ZrTi3N4 (C2/m); PET-MAD-S 1.6 (machine-learned potential); atomic volume: 10.2 Å^3/atom
Cd3ZnN (Pm-3m); SCAN; atomic volume: 19.0 Å^3/atom
MgSiO3 (R3c), -3% uniaxial strain along [0001]; rigid-ion Morse (force field); atomic volume: 8.7 Å^3/atom [measured: unstrained MgSiO3 (Pbca): volume 10.39 Å³/atom (diffraction)]
L10 FePt (P4/mmm); LAK; atomic volume: 14.5 Å^3/atom [measured: volume 13.70 Å³/atom (diffraction)]
ordered CdS0.5Se0.5 (R-3m); PET-OMat-S (machine-learned potential); atomic volume: 22.3 Å^3/atom
PtNiGe2 (Pmc21); PET-OMat-S (machine-learned potential); atomic volume: 15.2 Å^3/atom
Ga2InAlP4 (P3m1), P3m1 order with 30% unlike pairs; PET-OMat-S (machine-learned potential); atomic volume: 22.2 Å^3/atom
CoNi2Pd (P3m1); MACE-MPA-0 (machine-learned potential); atomic volume: 12.2 Å^3/atom